First-principles data

MS-B86bl gives Ag2HfSe3 (#44) a mean atomic volume of 28 Å3/atom.

DFT (PBEsol) gives CaZn7O8 (#156) (+0.75% equibiaxial strain in (10-10)) (remark: doubtful) an ε_∞ (isotropic average) of 4.849 and a mean long-wavelength refractive index of 2.202.

DFT (r2SCAN) gives VNbW2C2 (Pm) (on the lattice of TaNbW2C2) a computed bandgap energy of 0.0 eV.

DFT (r2SCAN) gives TaNb2Mo5 (#139) (-1.5% biaxial strain in (001), no Poisson relaxation) a mean nearest-neighbour distance of 2.739 Å, a minimum first-shell distance around Ta of 2.736 Å and a maximum distance from Ta to its first-shell neighbors of 2.736 Å.

hybrid DFT (HSE06) predicts that 2H-Si ([0001] axis strained uniaxially by -1%) has a computed bandgap energy of 0.9 eV. In the lab, unstrained Si (4-layer polytype, P63/mmc) shows a band gap of 1.2 eV (optical transmission).

DFT (r2SCAN) predicts that TaAsO5 (P4/nmm) (-2.4% uniaxial strain along [110]) has an elastic strain energy of 3.667 meV per atom and a uniaxial tensile stress (negative in compression) of -3.771 GPa.

HSEsol gives Li3Ga (#225) (-2.4% equibiaxial strain in (110)) an electronic density of states near the Fermi level (within about 0.2 eV) of 0.326 states/eV per atom, a mean Fermi velocity ⟨v_F⟩ of 9.672 10⁵ m/s, an elastic strain energy of 3.684 meV per atom and an average of the two in-plane principal stresses (tension taken as positive) of -1.866 GPa.

hybrid DFT (HSE06) gives Sn2Ge3S2Te3 (Cm) (+1% uniaxial strain along [100]) a cell parameter a of 7.784 Å, a length of lattice vector b of 4.139 Å, a lattice constant c of 16.89 Å, a crystallographic density D_x of 5.534 g/cm3, a mean nearest-neighbour distance of 2.670 Å and a minimum first-shell distance around Ge of 2.441 Å.

hybrid DFT (HSE06) gives In4PAsSb2 (I-4) a computed lowest direct band-gap energy E_dir of 0.470 eV.

DFT (r2SCAN) predicts that YVB4 (#191) has a crystallographic density D_x of 5.243 g/cm3, a mean nearest-neighbour distance of 2.025 Å, a cell parameter a of 3.087 Å, a lattice constant c of 7.024 Å and a mean Y-site bond distance (CN = 12) of 2.685 Å.

DFT (PBEsol) predicts that Zn2Ga3InO8 (#166) has an elastic constant C33 of 319.5 GPa, an elastic constant C44 of 66.48 GPa, a Poisson's ratio (Voigt–Reuss–Hill average) of 0.310, a longitudinal sound speed in the polycrystalline material of 6.574 km/s, a transverse elastic wave velocity in the polycrystal of 3.448 km/s and a Θ_D (elastic) of 517.2 K.

DFT (PBEsol) predicts that PtP2 (#15) (remark: without LO-TO splitting) has a highest Γ-point phonon frequency of 483 1/cm.

DFT (LDA) gives Al2GaB2P5 (#8) ([010] axis strained uniaxially by +1.5%) an elastic strain energy of 2.018 meV per atom and a uniaxial tensile stress (negative in compression) of 2.656 GPa.

GW (G0W0 from PBE) predicts that ZrSeTe (#164) has an electronic density of states near the Fermi level (within about 0.2 eV) of 0.181 states/eV per atom.

hybrid DFT (HSE06) predicts that BaPtIn3 (#107) (remark: without LO-TO splitting) has a highest Γ-point phonon frequency of 152 1/cm.

DFT (LDA) gives Hf2RuNi (#123) a ΔE_f of -0.6 eV per atom.

PET-OMat-S (machine-learned potential) predicts that Ti3Co2IrAl6 (#65) has a ΔE_f of -0.5 eV per atom.

HSE06+D3(BJ) gives AsF3 (Pna21) (at 3 GPa) a lowest zone-center optical phonon frequency (negative if imaginary) of 28.61 1/cm.

DFT (r2SCAN) gives Ca5SSe4 (#71) a crystallographic density D_x of 3.568 g/cm3, a mean nearest-neighbour distance of 2.924 Å, a cell parameter a of 4.160 Å, a length of lattice vector b of 5.892 Å, a lattice constant c of 20.82 Å and a mean Ca-site bond distance (CN = 6) of 2.944 Å.

DFT (PBEsol) predicts that Sr3Ga2Se6 (#139) has an elastic constant C33 of 84.11 GPa, an elastic constant C44 of 7.90 GPa, a Poisson's ratio (Voigt–Reuss–Hill average) of 0.414, a longitudinal sound speed in the polycrystalline material of 3.450 km/s, a transverse elastic wave velocity in the polycrystal of 1.324 km/s and a Θ_D (elastic) of 149.4 K.

DFT (r2SCAN) predicts that Al2PSb (#26) has a cell parameter a of 4.102 Å, a length of lattice vector b of 7.115 Å, a lattice constant c of 6.753 Å, a crystallographic density D_x of 3.483 g/cm3, a mean nearest-neighbour distance of 2.453 Å and a minimum first-shell distance around P of 2.382 Å.

PET-OMAD-S (machine-learned potential) predicts that CdAs2 (#33) has an average κ_L at room temperature of 3.277 W m⁻¹ K⁻¹ and an orientation-averaged phonon thermal conductivity at room temperature for isotopically pure material of 3.298 W m⁻¹ K⁻¹.

optPBE-vdW gives MgPtCuPb (#216) (remark: without LO-TO splitting) a highest Γ-point phonon frequency of 196 1/cm.

r2SCAN-L gives HfZrTa2Ge2 (#107) an electronic density of states near the Fermi level (within about 0.2 eV) of 0.434 states/eV per atom.

PET-OMAD-S (machine-learned potential) predicts that La3Y (#221) has a transverse elastic wave velocity in the polycrystal of 0.951 km/s and a Θ_D (elastic) of 99.72 K. In the lab, La0.75Y0.25 (alloy, dhcp, P63/mmc) shows a Debye temperature of 170 K.

DFT (PBEsol) predicts that WAs2 (#12) (-0.5% equibiaxial strain in (001)) has a computed bandgap energy of 0.0 eV.

MS2 predicts that AuZn (#141) (remark: doubtful: it includes the strain energy of another functional's geometry) has a ΔE_f of -0.2 eV per atom. When AuZn (Pm-3m) is measured, the formation enthalpy is -46.1 kJ/mol, or -0.239 eV/atom (298 K).

PBEsol+DMFT predicts that PdSe2F (#20) has a largest lasting magnetic moment of any d shell in the paramagnetic regime of 0.151 Bohr magnetons, a max. instantaneous d moment of 1.003 Bohr magnetons and a quasiparticle mass renormalization of 1.184.

mTASK predicts that RbTlBa2Cl6 (#146) has a directionally averaged hole effective mass (harmonic mean) of 6.958 m0.

GLLB-SC gives MgZnSeS (#1) (-1.2% equibiaxial strain in (001)) a computed bandgap energy of 3.4 eV.

DFT (PBEsol) predicts that Ba2Y2O5 (#12) has a lowest zone-center optical phonon frequency (negative if imaginary) of 86.59 1/cm, an ε_∞ (isotropic average) of 4.290, an average κ_L at room temperature of 4.565 W m⁻¹ K⁻¹, an orientation-averaged phonon thermal conductivity at room temperature for isotopically pure material of 4.572 W m⁻¹ K⁻¹ and a mean long-wavelength refractive index of 2.071.

HISS gives LaAsS2 (#8) a computed bandgap energy of 1.5 eV.